Calculated properties

* Al3InSe8Zn2 in P1: HSE06 calculated smallest direct gap 2.86 eV, calculated band gap with SOC 2.75 eV
* B2 nickel monoaluminide: r²SCAN modulus of elasticity in shear 84 GPa, Young's modulus 219 GPa; vs experimental value: shear modulus = 71.5 GPa (polycrystal, 295 K), Young's modulus = 206 GPa (B2)
* 3R-tantalum disulfide: r2SCAN+rVV10 (remark: the magnetic order is undecided) maximum local magnetic moment 0.31 Bohr magnetons, magnetization 0.13 T, magnitude of the spin polarization at the Fermi level 55 %, FM stabilisation energy against the most favourable competing order 0.0 meV per magnetic atom
* HfIr2Sb2Zr in P-4m2, (110)-oriented surface: r²SCAN surface energy per unit area 2.00 J m⁻²
* BaMgPd in P4/nmm, (001)-oriented surface: r²SCAN work function 2.15 eV
* AlReRuSi2 in P3m1: r²SCAN ρ 8.37 g/cm³, energy above the convex hull of competing phases 440 meV atom⁻¹, atomisation energy per atom 5.53 eV per atom, DOS at the Fermi level 0.36 per eV per atom
* InSiSe3 in P-31m: r2SCAN+rVV10 V/N 25.0 Å3/atom
* bismuth arsenide (BiAs) in R3m: r2SCAN+rVV10 bulk modulus 46 GPa
* AgVMoO5(TeO3) in P21/c: r²SCAN energy above the convex hull of competing phases 39 meV atom⁻¹
* BMoN2Zr2 in Cmcm, (010)-oriented surface: r²SCAN surface energy per unit area 1.60 J m⁻²
* Al2LiTe4 in P-3m1, (0001)-oriented surface: r2SCAN+rVV10 work function 4.77 eV
* L12 GeMn3 in Pm-3m: r²SCAN bulk modulus 84 GPa; vs experimental value: GeMn3 (hexagonal kagome, antiferromagnetic, P63/mmc): bulk modulus = 65.9 GPa (single crystal, 300 K, resonant ultrasound spectroscopy)